First-principles data

crystal	symmetry	system	theory	remark	result	measured
ordered TaAs<sub>0.5</sub>P<sub>0.5</sub>	Imm2	-3% biaxial strain in the (001) plane	DFT-r2SCAN	-	N(E) within ~0.2 eV of E<sub>F</sub> 0.117 states/eV per atom; strain energy E<sub>s</sub> 36.76 meV/atom; direction-averaged in-plane stress σ<sub>ip</sub> (positive for tension) -12.07 GPa	-
MnCuF<sub>4</sub>	Cmmm	-	DFT-r2SCAN	-	net magnetization 0.67 μ_B/atom	-
Pb<sub>3</sub>O<sub>2</sub>S	P-3m1	-	DFT-r2SCAN	-	calculated energy gap 0.00 eV	-
rock salt InN	Fm-3m	+1.6% uniaxial strain along [001], other dimensions held	rSCAN	-	strain energy E<sub>s</sub> 0.976 meV/atom; uniaxial tensile stress (negative in compression) 3.209 GPa	-
ordered ZnS<sub>0.5</sub>Se<sub>0.25</sub>Te<sub>0.25</sub>	Pmm2	-2% biaxial strain in the (010) plane	DFT-PBEsol	-	lowest ω<sub>opt</sub>(Γ) (< 0 if imaginary) 38.10 1/cm	-
ZnPb<sub>2</sub>S<sub>2</sub>Se	P3m1	-	PET-MAD-S 1.6 (machine-learned potential)	-	volume per atom 24.3 A^3/atom	-
ordered Pt<sub>2</sub>Ge<sub>0.5</sub>Si<sub>0.5</sub>	P-6m2	-	MACE-MPA-0 (machine-learned potential)	-	volume per atom 15.3 A^3/atom	-
TiNbSi4	Amm2	on the lattice of TiVSi4	DFT-PBEsol	-	N(E) within ~0.2 eV of E<sub>F</sub> 0.370 states/eV per atom	-
anatase TiO2	I41/amd	-	revTPSS	doubtful: it includes the strain energy of another functional's geometry	formation energy per atom -3.00 eV per atom	formation enthalpy = -223 kcal/mol, or -3.22 eV/atom (anatase)
CdCl2-type NiCl<sub>2</sub>	-	-	vdW-DF-C09	-	net magnetization 0.67 μ_B/atom	-
PbInSe<sub>2</sub>	P4/mmm	-	DFT-r2SCAN	-	calculated energy gap 0.00 eV	-
CoMnAs	P4/nmm	+2% biaxial strain in the (001) plane, other dimensions held	DFT-PBEsol	-	mean NN distance 2.389 Å; minimum first-shell distance around Co 2.362 Å; largest Co–ligand distance in the first coordination shell 2.678 Å	-
La<sub>2</sub>O<sub>3</sub>	P-4m2	-	DFT-r2SCAN	-	elastic stiffness c33 163.1 GPa; elastic stiffness c44 22.10 GPa; VRH Poisson's ratio 0.328; longitudinal sound velocity v<sub>l</sub> (polycrystalline) 5.020 km/s; speed of sound (shear waves, polycrystal) 2.538 km/s; Θ<sub>D</sub> (elastic) 319.6 K	La2O3 (P-3m1): Debye temperature = 433 K
SnMn<sub>3</sub>C	Pm-3m	-1% biaxial strain in the (001) plane	PET-OMat-S (machine-learned potential)	-	strain energy E<sub>s</sub> 2.419 meV/atom; direction-averaged in-plane stress σ<sub>ip</sub> (positive for tension) -3.391 GPa	-
Ga2PAs	F-43m	-	vdW-DF-cx	doubtful: it includes the strain energy of another functional's geometry	energy relative to the P-4m2 ordering 1.784 meV/atom	-
Nb<sub>3</sub>Si	Pm-3n	on the lattice of Mo3Si	DFT-PBE	-	mean NN distance 2.526 Å; average of the 14 shortest interatomic distances from the Nb site 2.851 Å	-
alpha-Ti	P6<sub>3</sub>/mmc	-2.4% biaxial strain in the (10-10) plane	MEAM (force field)	-	volume per atom 17.2 A^3/atom	unstrained Ti (P63/mmc): volume = 17.64 Å³/atom (diffraction)
SnTi<sub>2</sub>MnO<sub>6</sub>	R3	+2% biaxial strain in the (0001) plane, other dimensions held	CHGNet 0.3.0 (machine-learned potential)	-	strain energy E<sub>s</sub> 7.695 meV/atom; direction-averaged in-plane stress σ<sub>ip</sub> (positive for tension) 4.873 GPa	-
MgGeAs2	I-42d	-	vdW-DF	-	volume per atom 27.3 A^3/atom	-
TiBaO<sub>2</sub>S	Pmm2	-1.6% biaxial strain in the (010) plane	MACE-MPA-0+D3(BJ) (machine-learned potential)	without LO-TO splitting	top zone-centre optical mode 701 1/cm	-
NiPtCoFe<sub>3</sub>	P4mm	-	DFT-PBEsol	-	formation energy per atom 0.01 eV per atom	-
Rh<sub>3</sub>La	R-3m	at 12 GPa	DFT-PBEsol	-	N(E) within ~0.4 eV of E<sub>F</sub> 0.902 states/eV per atom	-
AlScBi<sub>2</sub>O<sub>6</sub>	P4/mmm	at 16 GPa	DFT-HSE06	-	calculated energy gap 2.19 eV	-
FeSe	P4/nmm	+1.5% uniaxial strain along [110]	rev-vdW-DF2	doubtful	N(E) within ~0.2 eV of E<sub>F</sub> 0.736 states/eV per atom; average band velocity magnitude at E<sub>F</sub> 2.466 10⁵ m/s; strain energy E<sub>s</sub> 1.783 meV/atom; uniaxial tensile stress (negative in compression) 2.065 GPa	-